[HSE06] ordered AlP0.625As0.375 (Cm, #8): calculated widest gap near the Fermi level = 2.436 eV, calculated gap between filled and empty levels = 2.436 eV
[evGW@r2SCAN] Sr2PbO4-type cadmium stannate, point defect Se_O (5-fold site), 1-in-16 replacement: calculated widest gap near the Fermi level = 1.151 eV, calculated gap between filled and empty levels = 1.151 eV
[HSE06] W2SeTe3 (P-3m1), neutral H interstitial, 48-atom cell: calculated widest gap near the Fermi level = 0.451 eV, calculated gap between filled and empty levels = 0.000 eV
[r2SCAN] KTlO2 (R-3m, #166), point defect Cd_Tl, 1-in-13 replacement: calculated widest gap near the Fermi level = 1.209 eV, calculated gap between filled and empty levels = 0.000 eV
[SCAN0] Ga2Al3P3Sb2 (Imm2, #44), neutral point defect Ga_P (next to 4 Al), calculated in a cell of 30 atoms (remark: doubtful: the moment doesn't fit the electron count, so bands are partly filled on this k-mesh): calculated widest gap near the Fermi level = 0.446 eV, calculated gap between filled and empty levels = 0.000 eV, net spin moment of the cell = 1 μB, largest spin moment on one atom = 0.153 μB
[r2SCAN+D3(BJ)] Ga5Al3As6Sb2 (Pm, #6): calculated widest gap near the Fermi level = 0.889 eV, calculated gap between filled and empty levels = 0.889 eV
[HSE06] Mg2PbSnSe4 (Pmm2, #25), neutral point defect V_Se (site 1 of 4), calculated in a cell of 32 atoms: calculated widest gap near the Fermi level = 0.712 eV, calculated gap between filled and empty levels = 0.712 eV
[HSEsol] pyrite-type magnesium peroxide, point defect Co_Mg, 1-in-16 replacement: calculated widest gap near the Fermi level = 4.723 eV, calculated gap between filled and empty levels = 4.723 eV, net spin moment of the cell = 3 μB, largest spin moment on one atom = 2.663 μB [experiment: MgO2 (Pa-3): optical gap 4.41 eV (nanostructure, UV-Vis absorption)]
[LDA] Cs4AuHCl2 (P2/m, #10): calculated widest gap near the Fermi level = 2.057 eV, calculated gap between filled and empty levels = 2.057 eV
[r2SCAN] Fr2PdBr6 (Fm-3m), Co substituting for Pd, 1 in 4: calculated widest gap near the Fermi level = 0.777 eV, calculated gap between filled and empty levels = 0.000 eV
[r2SCAN+D3(BJ)-ATM] CsB2TaO6 (Pmn21, #31), point defect S_O (site 1 of 4), 1-in-24 replacement: calculated widest gap near the Fermi level = 3.077 eV, calculated gap between filled and empty levels = 3.077 eV
[M05] ordered Cd0.125Zn0.875O (Amm2, #38): calculated widest gap near the Fermi level = 3.401 eV, calculated gap between filled and empty levels = 3.401 eV
[PBEsol] Ba2BiSbO6 (C2/m): calculated widest gap near the Fermi level = 1.765 eV, calculated gap between filled and empty levels = 1.765 eV
[PBEsol] Sr2CrNbO6 (C2/m, #12), neutral point defect V_Sr, calculated in a cell of 30 atoms (remark: not the ground state): calculated widest gap near the Fermi level = 0.293 eV, calculated gap between filled and empty levels = 0.000 eV [experiment: undoped Sr2CrNbO6 (Fm-3m): band gap 2.36 eV (diffuse reflectance)]
[vdW-DF3-opt2] tetragonal red lead, point defect Se_O (site 1 of 2), 1-in-16 replacement: calculated widest gap near the Fermi level = 1.162 eV, calculated gap between filled and empty levels = 1.162 eV [experiment: undoped Pb3O4 (P42/mbc): band gap 2.1 eV (powder, optical)]
[HSE06] Cu10In5B5AsS19 (P1, #1): calculated widest gap near the Fermi level = 1.362 eV, calculated gap between filled and empty levels = 0.602 eV, largest spin moment on one atom = 0.166 μB